Calculated properties

clinoenstatite (MgSiO3) (P21/c) was studied in DFT (r2SCAN), where its volume equals 10.4 Å³/atom. When it is measured, the volume is 10.39 Å³/atom (diffraction).

Within DFT (PBEsol), Cs2AuSbI6 (P4/mmm, #123) is found to have a lattice constant a of 5.891 Å, a lattice constant c of 11.83 Å, a density of 5.443 g/cm³ and a mean distance to the nearest neighbour of 3.141 Å.

Within rSCAN, a 2D form of WS2 (+2% biaxial strain in its plane) is found to have an ionization potential of 5.83 eV.

GeSc2SeTe3 (Imm2, #44) (at 3 GPa) was studied in HSE03, where its calculated smallest direct gap equals 0.714 eV.